Simulation summary

[PBEsol] ZnGeO3 in Amm2: V/N = 14.3 Å³/atom
[HSE06+D3(BJ)] ordered Ga0.625Al0.375Te0.125Se0.875 in P3m1, under biaxial strain of -2.25% in the (0001) plane: V/N = 23.5 Å³/atom
[MACE-MPA-0 (machine-learned potential)] AgCuS in Cmcm: V/N = 19.6 Å³/atom [experiment: volume 18.00 Å³/atom (diffraction)]
[MACE-MPA-0 (machine-learned potential)] ordered In0.125Ga0.375Al0.5N in R3m: V/N = 11.6 Å³/atom
[r²SCAN+rVV10] Al2RuW in I4/mmm: V/N = 14.5 Å³/atom
[r²SCAN+D3(BJ)-ATM] AuCuZn4 in C2/m: V/N = 13.9 Å³/atom
[r²SCAN] Si3Ti2V in Amm2, under biaxial strain of +1.6% in the (100) plane: V/N = 14.1 Å³/atom
[r²SCAN] HfO6Sn2 in P-31m, uniaxial strain ∥ [0001]: +2.4%: V/N = 12.2 Å³/atom
[PBEsol] HgTe in P4_2/mnm, under biaxial strain of +1.5% in the (001) plane: V/N = 37.1 Å³/atom [experiment: unstrained HgTe (F-43m): volume 33.50 Å³/atom (diffraction)]
[r²SCAN] Zn5S2Se2Te in R3m: V/N = 22.5 Å³/atom
[HSE06] InMg2Rh3 in Cmmm, uniaxial strain ∥ [100]: -1.5%: V/N = 15.2 Å³/atom
[LDA] VAu in P4/nmm, at 16 GPa (remark: doubtful): V/N = 13.8 Å³/atom
[PET-MAD-S 1.6 (machine-learned potential)] Co3Si in P6_3/mmc, under biaxial strain of +2% in the (10-10) plane: V/N = 10.4 Å³/atom
[SevenNet-l3i5 (machine-learned potential)] Sr3CaRh4Sn4 in I4mm: V/N = 27.0 Å³/atom
[HSE06] Ca2MgSi3 in R-3m: V/N = 20.1 Å³/atom
[r²SCAN] InS in Pnnm: V/N = 24.8 Å³/atom [experiment: volume 23.29 Å³/atom (diffraction)]
[PET-MAD-S 1.6 (machine-learned potential)] In6Sb3SeTe2 in C2/m: V/N = 28.1 Å³/atom
[r²SCAN] CdMgSe2TeZn in Cm: V/N = 28.0 Å³/atom
[SG4] α-CTa2: V/N = 13.6 Å³/atom [experiment: volume 13.77 Å³/atom (293 K, diffraction)]
[PBEsol] LaScO2 in R-3m, at 12 GPa: V/N = 17.3 Å³/atom
[PET-OMat-S (machine-learned potential)] Ga2MgN4Sn in I-42m: V/N = 13.0 Å³/atom
[PBEsol] A15 Ta3Au in Pm-3n, +0.5% uniaxial strain along [001]: V/N = 17.4 Å³/atom [experiment: unstrained Ta3Au (Pm-3n): volume 17.78 Å³/atom (diffraction)]
[PBEsol] CuPdZr2 in P4/mmm: V/N = 17.4 Å³/atom
[PET-OMat-S (machine-learned potential)] Ba2BrInO3 in P4/nmm: V/N = 21.1 Å³/atom
[r²SCAN] Ag3PO4 in I-42m: V/N = 14.3 Å³/atom [experiment: Ag3PO4 (P-43n): volume 13.68 Å³/atom (diffraction)]
[PBEsol] RhSbV in F-43m, 2.5 GPa: V/N = 17.7 Å³/atom
[PBEsol] HfCoZnIn in Imm2: V/N = 15.6 Å³/atom
[r²SCAN] Ge2Ni3Ru in P4mm: V/N = 12.5 Å³/atom
[MS1] ZrNb2Si6 in C222: V/N = 15.1 Å³/atom
[TPSS] Cu3Pt in Pm-3m: V/N = 12.6 Å³/atom
[r²SCAN] AuY3Zn2 in P-3m1: V/N = 22.8 Å³/atom
[PET-OMat-S (machine-learned potential)] CuPtSn2Sr in I-4m2: V/N = 23.9 Å³/atom